MACE-MPA-0 (machine-learned potential) gives trigonal ordered In0.5Al0.5As0.5Sb0.5 in P3m1 (-1% uniaxial strain along [11-20]) a mean atomic volume of 29.3 Å3/atom. SevenNet-0+D3(BJ) (machine-learned potential) gives orthorhombic ordered TiNI0.5Br0.5 in Pmm2 a mean atomic volume of 19.0 Å3/atom. MACE-MPA-0 (machine-learned potential) gives orthorhombic WTiO4 in Pmn21 (at 6 GPa) (remark: doubtful: it relaxed to a cell whose proportions differ from the given one's by over 8%) a mean atomic volume of 11.2 Å3/atom. PBE gives tetragonal EuFe2PAs in I4mm a mean atomic volume of 16.1 Å3/atom. PBE gives hexagonal Mn6IrPd in P-6m2 (-1.6% uniaxial strain along [0001]) a mean atomic volume of 11.7 Å3/atom. PBE+D3(BJ) predicts that rhombohedral NaAsSe2 in R-3m has a mean atomic volume of 22.4 Å3/atom. Measurements on NaAsSe2 (Pc) find a volume of 25.47 Å³/atom (100 K, diffraction). PBEsol gives orthorhombic ordered Ta0.5Nb0.5As in Imm2 (-0.5% biaxial strain in the (001) plane) a mean atomic volume of 17.0 Å3/atom. PBEsol gives tetragonal SrHfO3 in P4/mbm a mean atomic volume of 13.5 Å3/atom. r2SCAN gives CdZn3S4 in P3m1 a mean atomic volume of 20.9 Å3/atom. LDA gives rhombohedral Ca2O in R-3m a mean atomic volume of 20.0 Å3/atom. EAM (force field) gives cubic Mg2Pb in Fm-3m (at 6 GPa) a mean atomic volume of 26.5 Å3/atom. Experimentally, Mg2Pb (Fm-3m) at ambient pressure has a volume of 26.38 Å³/atom (293 K, diffraction). rev-vdW-DF2 gives tetragonal ordered K0.5Na0.5AlTe2 in I422 (+3% uniaxial strain along [001]) a mean atomic volume of 30.9 Å3/atom.